First-principles data

MS2 run on LiHfIrSi (#216) finished: volume = 14.4 A^3/atom
PET-OMAD-S (machine-learned potential) run on Cd5ZnSeS3Te2 (#8) finished: volume = 27.2 A^3/atom
r2SCAN meta-GGA run on Pt7In (#225) finished: volume = 15.7 A^3/atom
DFT (PBEsol) run on KAg3ZrSe4 (P-43m), +1.6% uniaxial strain along [110] finished: volume = 28.9 A^3/atom
DFT (PBEsol) run on NaCd2InS4 (#121) finished: volume = 25.5 A^3/atom
r2SCAN meta-GGA run on CuPSe (#62) finished: volume = 19.3 A^3/atom
r2SCAN meta-GGA run on In2AlGaSe4 (P1), +0.8% biaxial strain in the (001) plane finished: volume = 28.2 A^3/atom
HSE06 hybrid DFT run on CaZrN2 (R-3m) finished: volume = 13.2 A^3/atom
EAM (force field) run on PdAl3 (P21/m) (remark: doubtful: it relaxed to a cell whose proportions differ from the given one's by over 8%) finished: volume = 16.1 A^3/atom
DFT (PBEsol) run on LaAg4Ga2 (#139) finished: volume = 18.8 A^3/atom
HSE06 hybrid DFT run on TiTa2W (#123) finished: volume = 17.2 A^3/atom
AM05 run on Hf2Cr3Mn (#166), [11-20] axis strained uniaxially by +2.4% finished: volume = 14.1 A^3/atom
OFR2 run on MoSi2-type Zr2Pd (I4/mmm) finished: volume = 19.6 A^3/atom; vs measured: volume = 19.87 Å³/atom (diffraction)
TPSS run on TiPtSi (#189) finished: volume = 14.8 A^3/atom
r2SCAN meta-GGA run on Ti2TaNbCu8 (#12), under biaxial strain of +1% in the (010) plane finished: volume = 13.4 A^3/atom
B1WC run on Sr2CN2F2 (#164) finished: volume = 16.5 A^3/atom